First-principles data

crystal & symmetry & system & functional & calculated energy band gap [eV] & measured \\
\hline
spinel CoCr2O4 & Fd-3m & - & PBE0 & 4.68 & band gap = 2.5 eV (single crystal, 10 K, optical conductivity onset from reflectivity) \\
BiBa$_{6}$B$_{3}$S$_{12}$ & P2$_{1}$/c, #14 & after r2SCAN+rVV10 structural relaxation & PBEsol-1/2 & 3.48 & - \\
hexagonal La2O3 & P-3m1 & - & HSEsol & 5.19 & band gap = 6.0 eV (approximate) \\
BaLa$_{2}$In$_{2}$Se$_{7}$ (barium lanthanum indium selenide) & Pbam, #55 & - & B3LYP & 2.01 & - \\
BeAlSiO4(OH) & P21/c & - & PBEsol & 5.44 & - \\
scheelite HfGeO$_{4}$ & - & - & HSE06 & 6.24 & - \\
GdMnO$_{3}$ (gadolinium manganese oxide) & Pnma, #62 & - & HSE06+D3 & 2.03 & band gap = 1.2 eV (UV-visible absorption) \\
CoTiO$_{3}$ (cobalt titanium oxide) & R$\bar{3}$, #148 & structure optimized with r2SCAN+U & HSE06 & 3.70 & band gap = 2.2 eV \\